{"formula": "B3PAsSb", "sg": "P3m1", "case": "-1.6% [0001] uniaxial strain", "xc": "r²SCAN", "theoretical E_g^dir [eV]": 1.634}
{"formula": "Ti2CaO5", "sg": "Pmmn", "xc": "GW (G0W0@HSE06)", "theoretical E_g^dir [eV]": 5.909}
{"formula": "Sr2OIBr", "sg": "Ima2", "case": "-1.5% biaxial strain in the (100) plane", "xc": "vdW-DF-cx", "theoretical E_g^dir [eV]": 3.674}
{"formula": "Y2LuAlS6", "sg": "R3", "xc": "HSE", "theoretical E_g^dir [eV]": 3.463, "harmonic average of the effective mass of holes over crystal directions [m_0]": 0.538}
{"formula": "Sr2GeO4", "sg": "I4/mmm", "xc": "RS-DDH+SOC", "theoretical E_g^dir [eV]": 5.853}
{"formula": "RbGeH3", "sg": "R3m", "xc": "QSGW", "theoretical E_g^dir [eV]": 3.721}
{"formula": "In2GeI4", "sg": "C2/m", "xc": "BEEF-vdW", "theoretical E_g^dir [eV]": 0.995}
{"formula": "Pb2ScNaO6", "sg": "R3", "case": "+1% isotropic strain within the (10-10) plane", "xc": "HSE", "theoretical E_g^dir [eV]": 1.945}
{"formula": "Ca2SbBr", "sg": "P4/mmm", "xc": "HSE", "theoretical E_g^dir [eV]": 0.738}
{"formula": "Zr3TiSSe7", "sg": "P3m1", "case": "+1% isotropic strain within the (0001) plane", "xc": "rVV10", "remark": "doubtful: the gap is so narrow that the bands may be crossed or inverted", "theoretical E_g^dir [eV]": 0.186}
{"formula": "Zn2MgS2Se", "sg": "P3m1", "case": "using the CdZn2S2Se cell parameters", "xc": "LDA", "theoretical E_g^dir [eV]": 1.336}
{"formula": "BaGeF6", "sg": "Fm-3m", "xc": "r²SCAN", "theoretical E_g^dir [eV]": 7.326}
{"formula": "SnPb3Se3Te", "sg": "R3m", "xc": "HSE", "theoretical E_g^dir [eV]": 0.678}
{"formula": "SnBr4", "sg": "P-43m", "xc": "DD-r2SCANH", "theoretical E_g^dir [eV]": 5.402}
{"formula": "HfCdN2", "sg": "R-3m", "xc": "SCAN+rVV10", "theoretical E_g^dir [eV]": 2.529}
{"formula": "Cs3H2F", "sg": "Immm", "case": "-0.75% isotropic strain within the (001) plane", "xc": "r²SCAN", "theoretical E_g^dir [eV]": 3.175}
{"formula": "Mg2ZnO3", "sg": "P21/m", "xc": "DD-RSH-CAM", "theoretical E_g^dir [eV]": 6.867}
{"formula": "MgKP", "sg": "P4/nmm", "xc": "HSE", "theoretical E_g^dir [eV]": 2.579}
{"formula": "B2NP", "sg": "P3m1", "case": "-1.5% isotropic strain within the (11-20) plane", "xc": "LC-ωPBE", "theoretical E_g^dir [eV]": 6.994}
{"formula": "CsO3Cl", "sg": "R3m", "xc": "RS-DDH", "theoretical E_g^dir [eV]": 9.108}
{"formula": "BrCl", "sg": "Cmcm", "case": "-1% isotropic strain within the (100) plane", "xc": "PBE0", "theoretical E_g^dir [eV]": 4.110}
{"formula": "SrGeO3", "sg": "Pm-3m", "case": "10 GPa", "xc": "TPSSh", "theoretical E_g^dir [eV]": 2.879, "observed": "SrGeO3 (cubic perovskite, Pm-3m) at ambient pressure: smallest direct gap 3.5 eV"}
{"formula": "SnPbSeTe", "sg": "P63mc", "xc": "HSE", "theoretical E_g^dir [eV]": 1.199}
{"formula": "Cd4ZnSeTe4", "sg": "I-4m2", "xc": "HSE", "theoretical E_g^dir [eV]": 1.469}
{"formula": "WKCsO2F4", "sg": "Cm", "xc": "HSE", "theoretical E_g^dir [eV]": 4.622}
{"formula": "Zn2Sr2OSe2F2", "sg": "I4/mmm", "case": "using the Ba2Zn2OSe2F2 cell parameters", "xc": "sX-LDA", "theoretical E_g^dir [eV]": 2.978}
{"formula": "RhLiS2", "sg": "P-3m1", "xc": "TASK", "theoretical E_g^dir [eV]": 1.484}
{"formula": "HfO2", "sg": "C2/m", "xc": "DD-r2SCANH", "theoretical E_g^dir [eV]": 7.804, "observed": "HfO2 (monoclinic, P21/c): smallest direct gap 5.61 eV (powder, 300 K, diffuse reflectance)"}
{"formula": "N2Se3O", "sg": "Cc", "xc": "HSE06+D3(BJ)", "theoretical E_g^dir [eV]": 2.433}
{"formula": "BiVO5", "sg": "C2/c", "case": "+0.75% isotropic strain within the (001) plane", "xc": "LDA", "theoretical E_g^dir [eV]": 0.769}
{"formula": "InNaRb2F6", "sg": "I4/m", "case": "+1.2% isotropic strain within the (110) plane", "xc": "r²SCAN", "remark": "doubtful", "theoretical E_g^dir [eV]": 6.401}
{"formula": "Pb6CdSTe6", "sg": "R3m", "case": "-0.75% biaxial strain in the (0001) plane", "xc": "LDA", "theoretical E_g^dir [eV]": 0.592}